First-principles data

Q: What does DFT (PBE) give for Zr3Fe3Ge2Si10 (P2)?
A: The lattice parameter a is 4.725 Å, the lattice constant b is 13.21 Å, the lattice parameter c is 4.832 Å and the angle β between the conventional lattice vectors a and c is 118.5 degrees.

Task: estimate the revPBE result for cubic Co2FeMg (Fm-3m).
Answer: net magnetization 1.25 μB per atom

Q: What does PBE+U give for TiSiO4 (F-43m) (on the lattice of SnSiO4) (remark: doubtful)?
A: The harmonic average of the effective mass of holes over crystal directions is 1.799 m_e.

Q: What does r2SCAN meta-GGA give for trigonal Cd4Mg2S3Se3 (P3m1) (at 4 GPa)?
A: The relative volume change is -6.080 %.

Task: estimate the DFT (PBE) result for tetragonal CoNiSi6V (I4mm) (+3% biaxial strain in the (001) plane).
Answer: out-of-plane strain ε⊥ for the (001) orientation -3.005 %

Q: What does PET-MAD-S 1.6 (machine-learned potential) give for rhombohedral ordered Cs0.5K0.5Cl0.5I0.5 (R3m)?
A: The B0 is 13 GPa.

Q: What does r2SCAN meta-GGA give for tetragonal InNaTe2 (I4/mcm) (at 1 GPa)?
A: The calculated electronic band gap is 0.96 eV.

Task: estimate the PET-OMAD-S (machine-learned potential) result for trigonal ordered Mg0.1Cd0.1Zn0.8Se (P3m1) (+3% biaxial strain in the (10-10) plane, other dimensions held).
Answer: E_strained − E_unstrained 16.63 meV/atom and ⟨σ∥⟩ (tension positive) 3.612 GPa

Task: estimate the DFT (PBE) result for trigonal Ga2InP2Sb (P3m1) (remark: without LO-TO splitting).
Answer: highest phonon wavenumber at q = 0 (without LO–TO splitting) 338 cm⁻¹

Q: What does DFT (PBE) give for orthorhombic ordered Ba0.5Ca0.5Hf0.5Zr0.5O3 (Pmmm) (on the lattice of BaPbHfZrO6) (remark: doubtful)?
A: The harmonic average of the effective mass of holes over crystal directions is 1.278 m_e.

Task: estimate the revPBE result for rhombohedral CNTiW (R3m).
Answer: N(E) within ~0.2 eV of EF 0.339 states/eV per atom and Fermi-surface average of vF 6.160 10⁵ m/s

Task: estimate the r2SCAN+rVV10 result for cubic AlMg2O6Ta (Fm-3m).
Answer: lowest Γ-point phonon frequency excluding acoustic modes (imaginary reported as negative) -323.8 cm⁻¹

Q: What does optB88-vdW give for K2CoI4 (P21/m)?
A: The max. atomic spin moment ms is 2.327 μ_B.

Q: What does PBEsol+D3(BJ) give for cubic K4S4Sn (P-43m) (-0.75% biaxial strain in the (001) plane) (remark: doubtful)?
A: The harmonic average of the effective mass of holes over crystal directions is 3.239 m_e.

Task: estimate the rev-vdW-DF2 result for PbSi2C2Sn (P3m1).
Answer: lattice parameter a 3.161 Å, lattice parameter c 23.16 Å, mass per unit volume 6.732 g cm⁻³, average nearest-neighbor distance ⟨dNN⟩ 2.126 Å, d_min(Sn–first shell) 2.259 Å and longest Sn bond length in the first coordination shell 2.329 Å

Q: What does DFT (PBE) give for orthorhombic GeN2Zn (Ima2)?
A: The average volume per atom is 14.0 Å^3/atom.
Experimentally, GeN2Zn (Pna21) has a volume of 11.40 Å³/atom (diffraction).

Q: What does DFT (PBEsol) give for tetragonal BrCsI2Pb (P4/mmm) (at 4 GPa)?
A: The lattice parameter a is 5.963 Å, the lattice parameter c is 5.565 Å, the mass per unit volume is 5.654 g cm⁻³, the average nearest-neighbor distance ⟨dNN⟩ is 3.121 Å, the d_min(Pb–first shell) is 2.782 Å and the longest Pb bond length in the first coordination shell is 2.982 Å.

Task: estimate the HSE06@PBE result for hexagonal CdSe (P63mc) (on the lattice of CdS).
Answer: calculated minimum direct energy gap 1.779 eV
In the lab, unstrained CdSe (P63mc) shows a band gap of 1.7 eV (bulk).

Q: What does r2SCAN+D3(BJ) give for tetragonal CdO2Sn (P4mm) (on the lattice of SnZnO2)?
A: The calculated electronic band gap is 0.69 eV.

Q: What does PW91 give for rutile O2Sn (+3% biaxial strain in the (001) plane, other dimensions held)?
A: The calculated electronic band gap is 0.00 eV.
Experimentally, unstrained O2Sn (rutile, P42/mnm) has a band gap of 3.8 eV (powder, UV-vis-NIR diffuse reflectance).

Task: estimate the DFT (PBE) result for tetragonal AlCo2Ti (P4/mmm) (+1% biaxial strain in the (001) plane) (remark: doubtful).
Answer: out-of-plane strain ε⊥ for the (001) orientation -1.075 %

Task: estimate the DFT (PBE) result for rhombohedral Al3Ni2 (R-3m) (+2% uniaxial strain along [0001], other dimensions held).
Answer: N(E) within ~0.2 eV of EF 0.655 states/eV per atom, E_strained − E_unstrained 3.445 meV/atom and σ (uniaxial, tension positive) 3.579 GPa

Task: estimate the PET-MAD-S 1.6 (machine-learned potential) result for orthorhombic O5Ta2 (Cmmm) (+2.4% biaxial strain in the (010) plane).
Answer: average volume per atom 14.3 Å^3/atom
In experiments on unstrained O5Ta2 (Pmmm), the volume is 12.73 Å³/atom (diffraction).

Task: estimate the MEAM (force field) result for FeMnNi (Fmm2) (+2% uniaxial strain along [100], other dimensions held).
Answer: E_strained − E_unstrained 2.867 meV/atom and σ (uniaxial, tension positive) 3.842 GPa

Task: estimate the HSE06@PBE result for SiO2 (I41/amd) (-2.4% uniaxial strain along [100]).
Answer: calculated electronic band gap 8.01 eV
In experiments on unstrained SiO2 (phase not stated), the band gap is 9.0 eV (300 K).

Task: estimate the PBE+U result for tetragonal Mn6O7Rb2 (P42/mnm).
Answer: average volume per atom 15.3 Å^3/atom

Task: estimate the DFT (PBE) result for K2OsF5Br (I4mm).
Answer: N(E) within ~0.2 eV of EF 0.590 states/eV per atom, electron spin polarization in an energy window around EF -100 % and max. atomic spin moment ms 1.472 μ_B

Task: estimate the HSE06@PBE result for a freestanding sheet of Bi2S3 (+1.5% uniaxial strain along a shortest lattice vector).
Answer: electron affinity (EA) 5.26 eV

Task: estimate the HSE06@PBE result for a sheet of In3Al2GaO6 (remark: doubtful).
Answer: ionization potential (IP) 5.55 eV

Task: estimate the GW (G0W0@PBE) result for Tl3AsS3 (R3m) (+4.5% shear strain between [0001] and [11-20]).
Answer: calculated minimum direct energy gap 1.270 eV

Task: estimate the DFT (PBE) result for orthorhombic AgAl4Co2Ni (Pmmm) (-0.5% uniaxial strain along [100]).
Answer: net magnetization 0.14 μB per atom

Q: What does DFT (PBE) give for tetragonal N3NbZr2 (I4/mmm) (+1.5% uniaxial strain along [001])?
A: The average volume per atom is 11.8 Å^3/atom.